Computed values

Crystal & Symmetry & measured & Theory & Remark & Result \\
\hline
hexagonal MgSe & No. 176 & MgSe (zinc blende, F-43m): band gap 4.05 eV (300 K); MgSe (zincblende, F-43m): band gap 4.0 eV & HSE06 & - & calculated lowest direct bandgap 3.89 eV; calculated band-gap energy (incl. SOC) 3.82 eV \\
rhombohedral Fr$_4$ZnSb$_2$ & No. 166 & - & r²SCAN+rVV10 & - & size of the Sb NMR quadrupolar coupling C$_Q$ 132 MHz; maximum antimony nuclear quadrupole resonance (NQR) frequency 39.5 MHz \\
monoclinic Ba$_3$Rh$_4$Cu$_2$ & No. 12 & - & r2SCAN & - & elastic constant C$_{46}$ 7.3 GPa \\
C20H16F8I4O4 & P-1 & - & r²SCAN+rVV10 & - & average C Bader charge 0.42 e; average H Bader charge 0.04 e; average O Bader charge -1.13 e; average I Bader charge 0.26 e; average F Bader charge -0.68 e \\
orthorhombic Ag$_6$AuZn$_5$ & No. 71 & - & r2SCAN & - & σ$_{abs}$/V for a small spherical nanoparticle in water at λ = 400–700 nm 20 μm²/μm³; σ$_{abs}$/V for a small spherical nanoparticle in water at λ = 700–1350 nm 0.87 μm²/μm³ \\
orthorhombic VW$_2$Mo & No. 71 & - & r2SCAN & - & ρ × λ (worst axis) 10.3 ×10⁻¹⁶ Ω m² \\
monoclinic Zr$_6$C$_3$O$_2$ & No. 12 & - & r2SCAN & metallic, and in good metals electrons carry most of the heat & carrier thermal conductivity at room temperature according to the Wiedemann–Franz law 24 W/mK; Pugh's ductility index (B/G) 1.64; longitudinal wave velocity 7.18 km/s; shear sound velocity 4.16 km/s; average elastic wave velocity v$_m$ 4.62 km/s; Debye characteristic temperature 574 K; κ$_{ph}$,min 1.5 W/mK \\
trigonal NiPtF$_6$ & No. 163 & NiPtF6 (R-3): volume 12.00 Å³/atom (diffraction) & r²SCAN+U & - & cell volume per atom 11.7 Å³/atom \\
Sc12C5N & C2/m & - & r2SCAN & - & ρ × λ (worst axis) 232 ×10⁻¹⁶ Ω m²; transport spin polarization P$_t$ -12 % \\
monoclinic NaLi$_2$(NH)(NH$_2$) & No. 6 & - & r2SCAN & - & convex hull distance ΔE$_{hull}$ 16 meV per atom; atomisation energy per atom 3.08 eV/atom; density ρ 1.58 g/cm^3 \\
monoclinic AuSn$_2$Se$_4$ & No. 9 & - & r²SCAN+rVV10 & - & ρ × λ (worst axis) 49.3 ×10⁻¹⁶ Ω m² \\
triclinic C$_{32}$H$_{28}$Cl$_4$CuN$_6$O$_2$ & No. 2 & - & r²SCAN+rVV10 & - & closest N–Cu contact distance 1.96 Å; closest Cu–Cl contact distance 2.28 Å \\